rhombohedral Ni12Fe11TiO32 [R32] | a Pourbaix diagram (r2SCAN+U, with tabulated energies of ions and oxides) | max. dissolved or volatilized atom fraction (O and H not counted, pH 14, E = 0.6 to 1.5 V): 27 % | volume ratio of oxygen-containing solid products to the parent phase at its least stable potential between 0.6 and 1.5 V at pH 14: 0.8 | largest thermodynamic driving force for aqueous decomposition at pH 14 over the 0.6 to 1.5 V potential window: 0.05 eV per atom